First-principles data

Compound & Space group & System & lab value & Theory & Remark & Result \\
\hline
Ag2HgSnTe4 & I-42m, #121 & Cd_Hg, 1 in 4 & - & PBEsol & - & substitution energy E_sub -0.40 eV \\
Sr4Zn & Pm-3m, #221 & Ga_Zn, 1 in 8 & - & r2SCAN+SOC & - & electronic DOS in a window of about ±0.4 eV centered on the Fermi energy 1.252 states/eV per atom \\
D022 NbPd3 & I4/mmm, #139 & Pb_Nb, 1 in 9 & - & HSE06 & - & electronic DOS in a window of about ±0.4 eV centered on the Fermi energy 0.340 states/eV per atom \\
Ti2CoIn(100) slab & C2/m, #12 & 6.2 Å film & - & LDA & - & WF 3.22 eV \\
CdZnS2 & P-4m2 & (100) surface, 17.7 Å film & - & r2SCAN+SOC & doubtful: it includes the strain energy of another functional's geometry & E_surf 0.48 J/m^2 \\
Mn3Al10 & P63/mmc, #194 & - & - & LDA & doubtful: it includes the strain energy of another functional's geometry & formation energy -0.26 eV atom⁻¹ \\
Au4In4TeSe7 & Pm, #6 & - & - & HSE06 & - & formation energy -0.46 eV atom⁻¹ \\
Bi2S3O12 & C2/c, #15 & - & - & N12-SX & - & calculated largest energy gap near the Fermi level 6.311 eV; calculated HOMO-LUMO gap 6.311 eV \\
YIn7P8 & Fmmm & close pair & - & r2SCAN+SOC & - & electronic DOS in a window of about ±0.4 eV centered on the Fermi energy 0.398 states/eV per atom \\
D1a MoNi4(101) slab & - & 8.9 Å film & - & BEEF-vdW & - & electronic DOS in a window of about ±0.2 eV centered on the Fermi energy 1.055 states/eV per atom \\
K4CdP2 & R-3m, #166 & - & - & N12-SX & - & calculated VBM–CBM gap 1.63 eV \\
NiCuAl2(11-20) slab & R3m, #160 & 5.5 Å film & - & HSE06 & - & WF 4.41 eV \\
MgCu2 & P63/mmc & (10-10) surface, 12.8 Å film & - & HSE06 & - & WF 3.72 eV \\
xifengite (Fe5Si3) & - & Mo_Fe (15-fold site), 1 in 20 & - & PBEsol & - & electronic DOS in a window of about ±0.4 eV centered on the Fermi energy 0.899 states/eV per atom; spin polarization near the Fermi level -29.30 %; M_tot per cell 25.95 μ_B; largest on-site spin moment 1.831 μ_B \\
Ca4FePtO8 & Cmmm, #65 & - & - & r²SCAN & - & magnetic moment per atom 0.29 Bohr magnetons per atom \\
Ni2Mo3O8 & P63mc, #186 & V_O[0] (next to 3 Mo), 26-atom cell & undoped Ni2Mo3O8 (polar hexagonal A2Mo3O8 (kamiokite type), P63mc): band gap 1.7 eV (single crystal, optical transmittance) & PBEsol0 & - & calculated largest energy gap near the Fermi level 2.722 eV; calculated HOMO-LUMO gap 2.722 eV; M_tot per cell 8 μ_B; largest on-site spin moment 1.741 μ_B \\
Zn5S4Te & I-4 & - & - & r²SCAN & - & electron band mass 0.17 m0 \\
RbIn5S8 & C2/m, #12 & As_S (site 2 of 4), 12.5% As & - & r²SCAN & - & cell length a 19.76 Å; lattice parameter b 3.862 Å; lattice parameter c 9.382 Å; doped-site bond distance d_avg, averaged over the 5 nearest neighbours 2.975 Å; change in average atomic volume 4.324 % \\
W2NiB2(010) slab & Immm, #71 & 6.8 Å film & - & r²SCAN & - & E_surf 3.30 J/m^2 \\
ZrTiB4(11-20) slab & P6/mmm, #191 & 9.3 Å film & - & BLYP & - & WF 3.88 eV \\
Hg2Zn5Se7 & Imm2, #44 & Cu_Hg, 1 in 4 & - & LDA & doubtful: the moment doesn't fit the electron count, so bands are partly filled on this k-mesh & calculated HOMO-LUMO gap 0.000 eV \\
YPdAs2 & P4/nmm & (100) surface, 12.0 Å film & - & PBEsol & - & WF 4.03 eV \\
RuSeTe(001) slab & P213, #198 & 9.2 Å film & - & MS0 & - & E_vac − E_VBM 4.98 eV \\
Mg2YPd5 & I4/mmm, #139 & - & - & r2SCAN+SOC & - & electronic DOS in a window of about ±0.4 eV centered on the Fermi energy 0.316 states/eV per atom \\
antimony telluride iodide & C2/m, #12 & Sb_i[0], 36-atom cell, from the pure elements & - & MS2 & doubtful: it includes the strain energy of another functional's geometry & E_form 1.70 eV \\
YCoAl5 & P4/mmm, #123 & - & - & OFR2 & - & electronic DOS in a window of about ±0.4 eV centered on the Fermi energy 0.309 states/eV per atom \\
RhNiCu6 & P4/mmm, #123 & Ag_Cu (next to 8 Cu and 4 Rh), 1 in 24 & - & PBEsol & - & substitution energy E_sub 0.65 eV \\
MnFe3Ni(11-20) slab & R3m, #160 & 6.1 Å film & - & MEAM (force field) & - & E_surf 2.10 J/m^2 \\
La2Ir2Pt2P3(100) slab & I-4m2, #119 & 6.1 Å film & - & SOGGA & - & electronic DOS in a window of about ±0.2 eV centered on the Fermi energy 0.680 states/eV per atom \\
BaLaGe2 & Cmcm, #63 & - & - & MACE-MPA-0 (machine-learned potential) & - & B0 35 GPa \\
pyrochlore-type indium pyrosilicate & - & Au_Si, 1 in 8 & - & HSE06 & - & calculated largest energy gap near the Fermi level 2.042 eV; calculated HOMO-LUMO gap 2.042 eV; M_tot per cell 1 μ_B; largest on-site spin moment 0.380 μ_B \\
zinc metasilicate(11-20) slab & R3m, #160 & 6.3 Å film & - & optPBE-vdW & doubtful: it includes the strain energy of another functional's geometry & E_surf -0.15 J/m^2 \\